Calculated properties

[r2SCAN+D4] YGaI in P-3m1: heat of formation = -1.2 eV/atom
[r2SCANh] spinel cadmium aluminum oxide in Fd-3m: heat of formation = -2.7 eV/atom; vs lab value: formation enthalpy -1917 kJ/mol (298 K, Kubaschewski's thermochemical tables)
[r²SCAN] tetragonal SrIr2As2 in I4/mmm: heat of formation = -0.7 eV/atom
[r2SCAN+U] SrFeO2Cl in Cmcm: heat of formation = -2.3 eV/atom
[GGA-PBE] orthorhombic TaCoP in Pnma, no spin: heat of formation = -0.8 eV/atom
[r2SCAN+rVV10] orthorhombic HgAu2SnSe4 in I222: heat of formation = -0.2 eV/atom
[r2SCAN+D4] P3O4F5 in Cmc21: heat of formation = -2.4 eV/atom
[PBE+U] monoclinic Li2Fe2(PO4)(P2O7) in Cm: heat of formation = -2.4 eV/atom
[r²SCAN] orthorhombic V2P (divanadium phosphide) in Pnma: heat of formation = -0.9 eV/atom
[r2SCAN+rVV10] orthorhombic TlInI2 in Amm2: heat of formation = -0.6 eV/atom
[r²SCAN] rhombohedral ScCu4Be in R3m: heat of formation = -0.2 eV/atom
[r²SCAN] orthorhombic CrFeAs in Pnma: heat of formation = -0.2 eV/atom
[r²SCAN] half-Heusler LuPdSb in F-43m: heat of formation = -1.2 eV/atom
[r2SCAN+U] orthorhombic SrMnF5 in Immm: heat of formation = -3.4 eV/atom
[r²SCAN] orthorhombic TaCoNi2 in Amm2: heat of formation = -0.3 eV/atom
[GGA-PBE] orthorhombic IrGe in Pnma: heat of formation = -0.3 eV/atom; vs lab value: formation enthalpy -66.2 kJ/mol (by direct synthesis calorimetry)